Calculated properties

| crystal | symmetry | system | theory | remark | result | observed |
|---|---|---|---|---|---|---|
| Cs2KMoBrF5 | I4mm | -3% biaxial strain in the (001) plane | CHGNet 0.3.0+D3(BJ) (machine-learned potential) | - | frequency of the lowest Γ-point optical mode (negative values denote imaginary frequencies) 49.04 cm^-1 | - |
| Zn2Pt2IrNiTa2 | C222 | (001) in-plane biaxial strain of +1.6% | hybrid DFT (HSE06) | - | frequency of the lowest Γ-point optical mode (negative values denote imaginary frequencies) 62.75 cm^-1 | - |
| InP | - | (110) in-plane biaxial strain of +2% | DFT-PBEsol | - | frequency of the lowest Γ-point optical mode (negative values denote imaginary frequencies) 279.9 cm^-1 | - |
| AuAgSr2O4 | C2/m | (100) in-plane biaxial strain of -0.5% | hybrid DFT (HSE06) | - | frequency of the lowest Γ-point optical mode (negative values denote imaginary frequencies) 61.33 cm^-1 | - |
| CoRuTa | P63/mmc | - | hybrid DFT (HSE06) | - | frequency of the lowest Γ-point optical mode (negative values denote imaginary frequencies) 96.86 cm^-1 | - |
| CGe2Si5 | P3m1 | sheared by +2.25% between the [11-20] and [1-100] axes | DFT (r2SCAN) | - | frequency of the lowest Γ-point optical mode (negative values denote imaginary frequencies) 77.26 cm^-1 | - |
| rutile GeO2 | P42/mnm | sheared by +3.6% between the [001] and [100] axes | DFT-PBEsol | - | frequency of the lowest Γ-point optical mode (negative values denote imaginary frequencies) 147.5 cm^-1; orientationally averaged electronic relative permittivity εr,∞ 4.472; direction-averaged n(0) 2.115 | unstrained GeO2 (P42/mnm): electronic permittivity = 4.4 (along c); unstrained GeO2 (crystalline, 6-coordinated Ge, P42/mnm): refractive index = 2.016 (at 589 nm, mean over crystal directions if anisotropic) |
| SnZr3STe7 | P3m1 | -2.4% biaxial strain in the (0001) plane | rVV10 | - | frequency of the lowest Γ-point optical mode (negative values denote imaginary frequencies) 12.74 cm^-1 | - |
| AlGa4As3N2 | C2 | pressure: 16 GPa | PET-OMAD-S (machine-learned potential) | - | frequency of the lowest Γ-point optical mode (negative values denote imaginary frequencies) 101.2 cm^-1 | - |
| CdBeGe2As4 | I-4 | - | SevenNet-0 (machine-learned potential) | - | frequency of the lowest Γ-point optical mode (negative values denote imaginary frequencies) 55.13 cm^-1 | - |
| SrCuAsF | P4/nmm | +1.12% shear strain between [100] and [001] | hybrid DFT (HSE06) | - | frequency of the lowest Γ-point optical mode (negative values denote imaginary frequencies) 63.17 cm^-1 | - |
| MnPSe | Pmn21 | - | MACE-MPA-0 (machine-learned potential) | doubtful: it relaxed to a cell whose proportions differ from the given one's by over 8% | frequency of the lowest Γ-point optical mode (negative values denote imaginary frequencies) 106.9 cm^-1 | - |
| chalcopyrite GaAgSe2 | - | - | DFT (LDA) | - | frequency of the lowest Γ-point optical mode (negative values denote imaginary frequencies) 10.71 cm^-1 | - |
| Ga2Lu2La | I4/mmm | - | DFT (r2SCAN) | - | frequency of the lowest Γ-point optical mode (negative values denote imaginary frequencies) 60.99 cm^-1 | - |
| AlGaIn2P4 | P3m1 | pressure: 6 GPa | GAM | - | frequency of the lowest Γ-point optical mode (negative values denote imaginary frequencies) 49.15 cm^-1 | - |
| MoC | Cmcm | pressure: 4 GPa | DFT (r2SCAN) | - | frequency of the lowest Γ-point optical mode (negative values denote imaginary frequencies) 136.9 cm^-1 | - |